Computed values

r2SCAN+rVV10 gives hexagonal lanthanum oxysulfide a calculated band gap of 3.34 eV. HSE06 predicts that rhombohedral Rb1 S2 Sc1 (space group #166) has a calculated band gap of 2.80 eV. r²SCAN predicts that orthorhombic H7 Ir1 Sr1 (space group #19) has a calculated band gap of 3.62 eV. G0W0 with spin-orbit coupling gives triclinic Hg₂P₂O₇·2H₂O (space group #2) a calculated band gap of 4.61 eV. HSE06 gives B-Nb2O5 (space group C2/c) a calculated band gap of 4.11 eV. Experimentally, Nb2O5 (phase not stated) has a band gap of 3.4 eV (approximate). r2SCAN+rVV10 predicts that tetragonal Cu2 Ir1 Pt4 Rh2 (space group #139) has a calculated band gap of 0.00 eV. r²SCAN gives cubic Li1 Nb1 Rh1 Tl1 (space group #216) a calculated band gap of 0.97 eV. r2SCAN+rVV10 predicts that monoclinic Br8 Ga2 Mg1 (space group #12) has a calculated band gap of 3.47 eV. GGA-PBEsol gives trigonal Nb2 Sb7 Zr8 (space group #162) a calculated band gap of 0.00 eV. HSE06+D3 predicts that AgGaBr4 (space group P-42c) has a calculated band gap of 3.92 eV. an optimally tuned hybrid with spin-orbit coupling predicts that tetragonal Ag1 Ga1 Si1 Te4 (space group #82) has a calculated band gap of 1.75 eV. HSE06 gives tetragonal Ba1 Mn1 Si1 (space group #129) a calculated band gap of 0.00 eV. an optimally tuned hybrid with spin-orbit coupling predicts that tetragonal In3 Li2 Mg2 P5 (space group #119) has a calculated band gap of 2.05 eV. HSE06 predicts that rhombohedral Cd1 O6 Ti2 Zn1 (space group #146) has a calculated band gap of 4.45 eV. r²SCAN predicts that orthorhombic Ba1 Cd5 Zn2 (space group #71) has a calculated band gap of 0.00 eV. HSE06 with spin-orbit coupling gives tetragonal silver tetraiodomercurate (space group #82) a calculated band gap of 1.93 eV. Experiment gives Ag2HgI4 (I-4) a band gap of 2.45 eV (nanostructure, diffuse reflectance). HSE06 predicts that thiogallate-type cadmium aluminum selenide has a calculated band gap of 3.09 eV. Experiment gives CdAl2Se4 (I-4) a band gap of 3.08 eV (13 K, optical energy gap). HSE06 predicts that Y2O2S (space group Immm) has a calculated band gap of 4.13 eV. In the lab, Y2O2S (P-3m1) shows a band gap of 4.6 eV. rev-vdW-DF2 gives rhombohedral As1 Te2 Ti2 (space group #166) a calculated band gap of 0.00 eV. HSE06 gives orthorhombic antiperovskite Ca₃PN a calculated band gap of 2.10 eV. HSE06 predicts that hexagonal lithium chloride (space group #186) has a calculated band gap of 7.42 eV. When LiCl (rock salt, Fm-3m) is measured, the band gap is 9.4 eV (mostly low-temperature values). an optimally tuned hybrid with spin-orbit coupling predicts that cubic cesium lead bromide (space group #221) has a calculated band gap of 1.58 eV. GGA-PBE gives tetragonal Ca1 Ga2 Pt2 (space group #139) a calculated band gap of 0.00 eV. HSE06 predicts that trigonal O6 Sn1 Sr1 Te1 (space group #149) has a calculated band gap of 4.69 eV.